## monoclinic niobium oxytriiodide (NbOI3) in C2
HSE06 results
theoretical largest energy gap near the Fermi level: 1.524 eV
theoretical highest occupied to lowest unoccupied eigenvalue gap: 1.524 eV

## monoclinic AlLi5S4 in P2_1/m
HSE06 results
theoretical largest energy gap near the Fermi level: 4.690 eV
theoretical highest occupied to lowest unoccupied eigenvalue gap: 4.690 eV

## 3R-silver indium oxide, Al_Ag, 1 in every 16 substituted
HSE06 results
theoretical largest energy gap near the Fermi level: 0.994 eV
measured: undoped AgInO2 (3-layer polytype, R-3m): band gap = 2.1 eV (powder, diffuse reflectance)

## cubic AlRhZrMg in F-43m
r2SCAN0 results
theoretical largest energy gap near the Fermi level: 1.678 eV
theoretical highest occupied to lowest unoccupied eigenvalue gap: 1.678 eV

## CsTe in Pbam, Bi substituting for Te, 1 in 16
revPBE0 results
theoretical largest energy gap near the Fermi level: 1.567 eV
theoretical highest occupied to lowest unoccupied eigenvalue gap: 1.567 eV
net spin magnetic moment per cell: 1 Bohr magnetons
maximum site-projected spin moment: 0.317 Bohr magnetons

## tetragonal Al2CuAgSe4 in I-42m, Zn_Al, x_Zn = 25%
PBEsol results
theoretical largest energy gap near the Fermi level: 0.664 eV
theoretical highest occupied to lowest unoccupied eigenvalue gap: 0.000 eV

## YVO4 in Cmcm, Pb substituting for Y, 1 in 6
r2SCAN+rVV10 results
theoretical largest energy gap near the Fermi level: 2.026 eV
theoretical highest occupied to lowest unoccupied eigenvalue gap: 0.380 eV
measured: undoped YVO4 (I41/amd): band gap = 3.8 eV

## trigonal ordered Hf0.25Zr0.75S1.75Se0.25 in P3m1, La_Zr (site 1 of 3), 1 in every 9 substituted
HSE06+D3(BJ) results
remark: doubtful
theoretical largest energy gap near the Fermi level: 0.812 eV
net spin magnetic moment per cell: 1 Bohr magnetons

## orthorhombic K2SiAs2 in Ibam
GW (G0W0@r2SCAN) results
theoretical largest energy gap near the Fermi level: 2.061 eV
theoretical highest occupied to lowest unoccupied eigenvalue gap: 2.061 eV

## MgC2 in P42/mnm, Au substituting for Mg, 1 in 16
PBEsol results
remark: doubtful
theoretical largest energy gap near the Fermi level: 1.245 eV

## monoclinic PbSrBa2Se4 in P2/m
RS-DDH results
theoretical largest energy gap near the Fermi level: 3.072 eV
theoretical highest occupied to lowest unoccupied eigenvalue gap: 3.072 eV

## Ba2BiNbO6 in R3
optB88-vdW results
theoretical largest energy gap near the Fermi level: 2.865 eV
theoretical highest occupied to lowest unoccupied eigenvalue gap: 2.865 eV
measured: Ba2BiNbO6 (double perovskite, R-3): band gap = 2.8 eV (film, 300 K, UV-vis-NIR absorption)